Simulation summary

CaF2-type CoSi2, (110)-oriented surface, spin-restricted | DFT (r2SCAN) | WF: 5.01 eV [expt.: CoSi2 (Fm-3m): work function 4.4 eV (approximate mid-value of reported values)]
monoclinic RuAsTe (P21/c), neutral missing tellurium atom (VTe) | r2SCAN+rVV10 | vacancy-induced change in total magnetic moment: 0.00 μB
cubic Cs16ClF15 (Fm-3m) | DFT (r2SCAN) | average volume per atom: 24.9 A^3/atom
orthorhombic ScSF (Pmmn) | hybrid DFT (HSE06) | computed smallest valence-to-conduction band separation at the same k-point: 3.37 eV
MoFe31Pd32 (I4/mmm) | DFT (r2SCAN) | average volume per atom: 13.8 A^3/atom
cubic antiperovskite AlLa3N, (100)-oriented surface | DFT (r2SCAN) | r2SCAN molecular adsorption energy of NH3: -0.66 eV
triclinic Ti2Fe3Li5O10 (P-1) | r2SCAN+U | average volume per atom: 9.3 A^3/atom
rhombohedral IrSc3O6 (R-3) | hybrid DFT (HSE06) | formation energy per atom: -2.95 eV atom⁻¹
α-CuI2O6 | r2SCAN+U+rVV10 | computed electronic band gap: 2.21 eV
tetragonal MoLa2O6 (I41/acd) | DFT (r2SCAN) | average volume per atom: 15.0 A^3/atom [expt.: MoLa2O6 (I-42m): volume 14.85 Å³/atom (diffraction)]
tetragonal CdCuF4 (I4/mcm) | r2SCAN+rVV10 | mass density: 5.80 g/cc | ΔE vs. competing phases: -12 meV atom⁻¹ | E_coh per atom: 3.68 eV atom⁻¹
hexagonal AlBe3Nb2 (P63/mmc) | DFT (r2SCAN) | net magnetic moment μ: 0.00 Bohr magnetons per atom
triclinic Ti15Cu8SbO40 (P1) | hybrid DFT (HSE06) | formation energy per atom: -2.43 eV atom⁻¹
tetragonal perovskite HfSrO3 | r2SCAN+rVV10 | average volume per atom: 13.6 A^3/atom
orthorhombic Ga6Cu6Y (Immm) | DFT (r2SCAN) | computed electronic band gap: 0.00 eV
tetragonal SnCd2SiP4 (I-4) | derived from a search for surface states (r2SCAN) (remark: may differ on a face or cut of like energy) | fraction of the bulk semilocal band gap retained at the surface: 70 %
cubic Laves phase Fe2Hf, (100)-oriented surface | DFT (r2SCAN) | surface energy σ: 2.74 J/m^2
Ga2AlAsTe3 (P2221) | hybrid DFT (HSE06) | computed smallest valence-to-conduction band separation at the same k-point: 1.31 eV | computed fundamental gap including spin–orbit effects: 1.17 eV
monoclinic NbZr5C6 (C2/m), (10-1)-oriented surface, slab: large | DFT (r2SCAN) | r²SCAN ΔE_ads(O): -0.22 eV | ΔE_ads(OH) at the r²SCAN level: -0.36 eV | r2SCAN adsorption energy of O relative to that of OH: 0.14 eV
Ce3GeO8 (I-42m) | r2SCAN (on a learned potential's structures, which DFT didn't relax again where its forces were small, with any size correction from that potential's own relaxations) | interstitial Cu migration barrier along the lowest-energy path: 0.721 eV
Ta2MnOs (Fm-3m), (111) surface | DFT (r2SCAN) | surface energy σ: 2.68 J/m^2
HfGe2 (Cmcm) | DFT (r2SCAN) | average vacancy-set energy: 0.59 eV
monoclinic AlSrSiN3 (P21) | DFT (r2SCAN) | bulk modulus B: 172 GPa
rhombohedral BaHfB2O6 (R-3c) | a search for hops corrected in HSE06 (with a learned potential, which alone relaxed some or all structures) (remark: here with no correction for the supercell's size) | HSE06 migration barrier of interstitial Cu along the lowest-energy path: 0.146 eV
cubic Zn3Hf3C (Fd-3m), (110)-oriented surface | DFT (r2SCAN) | WF: 3.59 eV
orthorhombic ZrAg2Rb2S4 (C222), neutral missing sulfur atom (VS) | r2SCAN+rVV10 | vacancy-induced change in total magnetic moment: 0.00 μB
tetragonal Sn7Be16VGe8As32 (P-4) | DFT (r2SCAN) | shear elastic modulus: 49 GPa | Young's modulus: 120 GPa
monoclinic Ba2VO9P2 (C2/c) | r2SCAN+U | shear elastic modulus: 31 GPa | Young's modulus: 79 GPa
hexagonal CaP (P-62m) | HSE06+D3 | formation energy per atom: -1.28 eV atom⁻¹
MgV2Ru3 (P-3m1) | r2SCAN+rVV10 | shear elastic modulus: 121 GPa | Young's modulus: 309 GPa
Hf15TaO32 (P1) | DFT (r2SCAN) | shear elastic modulus: 102 GPa | Young's modulus: 265 GPa
Mg3ZnTe4 (Pmm2) | r2SCAN+rVV10 | bulk modulus B: 41 GPa